## KSi2N3 (Cmc21)
a learned potential, at 300 K with vibrations, on a structure that the potential relaxed and DFT didn't results
volume at 300 K with vibrations by a learned potential: 11.20 Å³ per atom

## GdNiZnGa3 (Cmcm)
a learned potential, at 300 K with vibrations, on a structure that the potential relaxed and DFT didn't results
volume at 300 K with vibrations by a learned potential: 17.03 Å³ per atom

## NbNiB (Pnma)
a learned potential, at 300 K with vibrations, on a structure that the potential relaxed and DFT didn't results
volume at 300 K with vibrations by a learned potential: 11.00 Å³ per atom
lab value: NbNiB (Cmcm): volume = 11.41 Å³/atom (diffraction)

## As<sub>5</sub>Ru<sub>7</sub>Sc<sub>4</sub>Si (I4mm, no. 107)
a learned potential, at 300 K with vibrations, on a structure that the potential relaxed and DFT didn't results
volume at 300 K with vibrations by a learned potential: 15.45 Å³ per atom